DFT results

Crystal	Space group	Case	measured	Functional	Remark	Result
ordered MoSe₀.₅S₁.₅	Pm, No. 6	two-dimensional (2D) nanosheet, 1 layer	MoSe0.5S1.5 (alloy, P63/mmc): optical gap 1.79 eV (1 layer, photoluminescence)	r2SCAN+D3(BJ)	-	calculated band gap 1.7 eV
Ga₂AlSb₃	P6₃mc, No. 186	(101̄0) facet, 7.5 Å film	-	PBEsol	-	electron affinity 4.1 eV
ordered PdSe₁.₂₅S₀.₇₅	R3, No. 146	-	-	TPSS	doubtful: it includes the strain energy of another functional's geometry	formation energy -0.2 eV/atom
NaMn₃O₆	C2/m, No. 12	(010) facet, 8.4 Å film	-	r2SCAN	-	magnetic moment 1.0 μB/atom
ordered In₀.₅Ga₁.₅NAs	Cmm2, No. 35	neutral gallium monovacancy (site 2 of 2), 32-atom cell, from the pure elements	-	PET-OMat-S (machine-learned potential)	-	formation energy 0.7 eV
orthorhombic CdP₂	-	zinc-for-cadmium substitution, 1 in 8	undoped CdP2 (phase not stated): band gap 1.93 eV (approximate)	HSEsol	-	calculated widest gap near the Fermi level 1.996 eV; calculated gap between filled and empty levels 1.996 eV
Fe₄PtNi₃	R3m, No. 160	-	-	PBEsol	-	volume 12 Å³/atom
Hf₄SnSe₉Te	Cm, No. 8	two-dimensional (2D) nanosheet, 2 layers	-	r2SCAN+D3(BJ)	-	ionization potential 5.6 eV
K₂AuI₂Br₃	P1, No. 1	-	-	mBEEF	doubtful: it includes the strain energy of another functional's geometry	formation energy -1.1 eV/atom
PbGeSe₂	Cm, No. 8	-	-	LDA	-	energy of mixing from GeSe and PbSe in the R-3m structure 41.26 meV/atom
Ca₂IrPdZn	Imm2, No. 44	(100) facet, 4.2 Å film	-	optB88-vdW	-	work function 2.7 eV
cubic CaSiO₃ perovskite	Pm3̄m, No. 221	rhodium-for-calcium substitution, 1 in 8	-	r2SCAN	-	net spin moment of the cell 3 μB; largest spin moment on one atom 2.299 μB
Bi₃SbSe₃Te₃	Cm, No. 8	neutral fluorine in an interstitial position, 30-atom cell	-	rVV10	doubtful	net spin moment of the cell 0.433 μB; largest spin moment on one atom 0.056 μB
MgY₂S₃	I4/mmm, No. 139	(100) facet, 7.6 Å film	-	vdW-DF3-opt2	doubtful: it includes the strain energy of another functional's geometry	surface energy 1.2 J/m2
ordered In₁.₅Al₂.₅N₃P	P3m1, No. 156	neutral indium interstitial, 64-atom cell	-	PBEsol	-	density of states within about 0.4 eV of the Fermi level 0.077 states/eV per atom
Ba₂YOsO₆	Fm3̄m, No. 225	(110) facet, 8.8 Å film	-	HSE06	not the ground state	work function 3.7 eV
Mg2Pb5S5Se2	Cm	-	-	HSE06	-	calculated widest gap near the Fermi level 0.607 eV; calculated gap between filled and empty levels 0.607 eV
ZnHfO₃	R3c, No. 161	-	-	MACE-MPA-0 (machine-learned potential)	doubtful	volume 12 Å³/atom
GaAl4N5	Immm	-	-	r2SCAN+rVV10	-	hole mass (harmonic mean over directions) 0.666 m_e
Cu₃PSe₄	I4̄2m, No. 121	silicon-for-phosphorus substitution, 1 in 4	-	PBEsol	-	substitution energy -1.2 eV
Ag₁₃In₃	Amm2, No. 38	-	-	r2SCAN	-	lattice constant a 8.362 Å; lattice constant b 8.163 Å; lattice constant c 8.500 Å
TiAu₄	I4/m, No. 87	-	-	PBEsol	-	elastic constant C44 80.10 GPa; Poisson's ratio (Hill average) 0.370; longitudinal speed of sound in a polycrystal 3.828 km/s; transverse speed of sound in a polycrystal 1.739 km/s; elastic Debye temperature 229.1 K
Hf₂ZrC₃	P3̄m1, No. 164	neutral zirconium monovacancy, 36-atom cell, from the pure elements	-	mBEEF	doubtful: it includes the strain energy of another functional's geometry	formation energy 9.6 eV
LaAl₂Ge₂	P3̄m1, No. 164	-	-	r2SCAN	-	density of states within about 0.2 eV of the Fermi level 0.344 states/eV per atom
ordered ZrS₀.₅Se₁.₅	Pmn2₁, No. 31	-	-	r2SCAN+D3(BJ)	-	calculated band gap 0.8 eV
CaMgAg₃AuIn₂	Cm, No. 8	-	-	PBEsol	-	density 8.643 g/cm³; mean distance to the nearest neighbour 2.848 Å; mean distance from Au to its 11 nearest neighbours 3.030 Å; mean distance from Ag to its 11 nearest neighbours 3.047 Å
Mn₄AlGe	Pmc2₁, No. 26	-	-	r2SCAN	doubtful: the cells may differ in a second way, such as a distortion that only some of them made, so their differences needn't come from the stated change	density of states within about 0.4 eV of the Fermi level 0.627 states/eV per atom; spin polarisation near the Fermi level -36.30 %; largest spin moment on one atom 3.479 μB
RbLi2BiCl6	R-3	(11-20) surface, 13.1 Å film	-	EV93	doubtful: the cells may differ in a second way, such as a distortion that only some of them made, so their differences needn't come from the stated change	electron affinity 3.2 eV
Y2ScAu2	P4/mbm	neutral Sc vacancy, 30-atom cell	-	r2SCAN	-	mean outward shift of the defect site's first shell of neighbours 0.178 Å; largest shift of a host atom 0.186 Å
HgZnTe2	Pmn21	(100) surface, 4.4 Å film	-	HISS+SOC	-	calculated smallest direct gap 2.601 eV
Zr₂FeSi₂	C2/m, No. 12	(010) facet, 5.8 Å film	-	r2SCAN	-	mean distance to the nearest neighbour 2.488 Å; distance between the film's outermost nuclei 4.191 Å; shortest distance between two atoms 2.342 Å
SrV₃O₇	Pmmn, No. 59	iron-for-vanadium substitution (10-fold site), 1 in 12	-	r2SCAN+rVV10	-	calculated widest gap near the Fermi level 0.838 eV; calculated gap between filled and empty levels 0.096 eV